DFT results

| crystal | symmetry | case | theory | result | expt. |
|---|---|---|---|---|---|
| trigonal ordered GaTe$_{0.25}$Se$_{0.75}$ | P3m1, trigonal | - | HSE06@PBE | theoretical widest DOS gap near the Fermi level E$_{F}$ 1.066 eV; theoretical energy of the lowest unoccupied state relative to the highest occupied state 1.066 eV | - |
| cubic CoCuAl (1 1 0) surface | F$\bar{4}$3m, cubic | thickness t = 7.7 Å | WC | electronic DOS in a window of about ±0.2 eV centered on the Fermi energy 0.819 states/eV per atom; spin polarization near the Fermi level -66.60 %; maximum site-projected spin moment 1.634 μB | - |
| BaSrO4 | Pmn21 | - | GGA-PBEsol | m$_{e}$* 1.08 m_0 | - |
| monoclinic ordered In$_{0.5}$Al$_{0.5}$N | Cm, monoclinic | silicon-on-nitrogen substitution ($\mathrm{Si_{N}}$) (site 2 of 6), 1 in every 18 substituted | HSE | theoretical widest DOS gap near the Fermi level E$_{F}$ 0.540 eV; theoretical energy of the lowest unoccupied state relative to the highest occupied state 0.349 eV; net magnetic moment of the simulation cell (spin only) 1 μB; maximum site-projected spin moment 0.203 μB | In0.5Al0.5N (alloy, wurtzite, P63mc): optical gap 2.56 eV (film, sputtered on sapphire, degenerate n-type 10^20-10^21 cm-3, Burstein-Moss shifted) |
| wurtzite InN (10$\bar{1}$0) surface | - | thickness t = 9.3 Å | revPBE+D3(BJ) | CBM depth below vacuum 4.44 eV | InN (P63mc): electron affinity 5.8 eV (approximate value) |
| zinc-blende HgSe | - | - | SevenNet-0 (machine-learned potential) | V/N 30.9 Å3/atom | volume 28.15 Å³/atom (diffraction) |
| tetragonal Cs$_{2}$Na$_{2}$TeS | P4mm, tetragonal | - | GGA-PBE | theoretical widest DOS gap near the Fermi level E$_{F}$ 2.048 eV; theoretical energy of the lowest unoccupied state relative to the highest occupied state 2.048 eV | - |
| InGaAlAs$_{3}$ | - | (010) slab, t$_{film}$ ≈ 10 Å, surface ∥ parent {100}_tet, Sb replacing the outermost As | HSE06@PBE | CBM depth below vacuum 3.83 eV | - |